Computed values

[PBEsol] VMoB4 (space group Pmmm), neutral B vacancy (site 2 of 2), 24-atom cell: mean outward displacement of first-shell atoms from the defect site = -0.030 angstrom, largest atomic shift in the host crystal = 0.045 angstrom
[PBE+U] Zn3V2O8 (space group Cmce), Ga substituting for Zn (site 1 of 2), 1 in 6: cell spin magnetic moment = 1 Bohr magnetons, highest spin moment of any atom = 0.445 Bohr magnetons
[PBE] Zr4MoC5 (space group R-3m), Se substituting for C (site 3 of 3), 20% Se: a-axis lattice constant = 3.342 angstrom, c lattice constant = 43.38 angstrom, doped-site bond distance d_avg, averaged over the 6 nearest neighbours = 2.820 angstrom, change in cell volume per atom = 12.36 %
[HSE06@PBE] rutile HfO2 (space group P42/mnm), (001) surface, 11.2 Å film: calculated electronic band gap = 5.09 eV [measured: bulk HfO2 (monoclinic, P21/c): band gap 5.7 eV]
[PBEsol] gamma-LiAlO₂: ΔHf = -2.79 eV atom⁻¹ [measured: formation enthalpy -1190 kJ/mol, or -3.08 eV/atom (298 K, Kubaschewski's thermochemical tables)]
[PBE] Ga₂Sc₃AlB₂N₈ (space group No. 5): density = 4.246 g/cm^3, average nearest-neighbor distance = 1.767 angstrom, a-axis lattice constant = 6.687 angstrom, lattice parameter b = 7.777 angstrom, c lattice constant = 6.542 angstrom, lattice angle β of the conventional cell = 90.28 deg
[r2SCAN] intermetallic Ru₄IrCu₃Al₆ (space group No. 38), Ga-on-Al substitution (site 3 of 6), x_Ga = 16.7%: a-axis lattice constant = 3.020 angstrom, lattice parameter b = 4.126 angstrom, c lattice constant = 29.58 angstrom, doped-site bond distance d_avg, averaged over the 14 nearest neighbours = 2.762 angstrom, change in cell volume per atom = 0.277 %
[PBE] GaB₃N₂P₂ (space group No. 8) (remark: doubtful: it includes the strain energy of another functional's geometry): ΔHf = -0.24 eV atom⁻¹